DFT results

## orthorhombic Ti₂NbCN₂ (Imm2, no. 44)
r²SCAN results
density of states within about 0.2 eV of the Fermi energy: 0.356 states/eV per atom
ħω_p (directional average): 6.569 eV
direction-averaged ρλ: 8.087 10⁻¹⁶ Ω m²

## rhombohedral LuInB₂O₆ (R3̄, no. 148)
PBEsol results
elastic-constant Debye temperature TD: 501.0 K

## trigonal ordered Ge₀.₂₅Si₀.₇₅ (P3m1, no. 156), under 4 GPa
Tersoff (force field) results
mean atomic volume: 19.8 Å3/atom

## tetragonal MoGa₂Al (I4/mmm, no. 139)
HSE06 results
ΔHf: -0.15 eV atom⁻¹

## rhombohedral InAl₃BN₅ (R3m, no. 160)
r²SCAN results
mean atomic volume: 10.5 Å3/atom

## tetragonal B₂PAs (P4̄m2, no. 115), under 12 GPa
DSH results
computed minimum direct energy gap: 1.924 eV

## hexagonal ZrRu₃Si₂ (P6/mmm, no. 191)
HISS results
mean atomic volume: 14.8 Å3/atom

## wurtzite ZnO, uniaxial strain ∥ [112̄0]: +2%, transverse dimensions constant
LDA (VWN) results
computed electronic band gap: 0.71 eV
measured: unstrained ZnO (P63mc): band gap 3.37 eV (powder, 10 K, photoluminescence)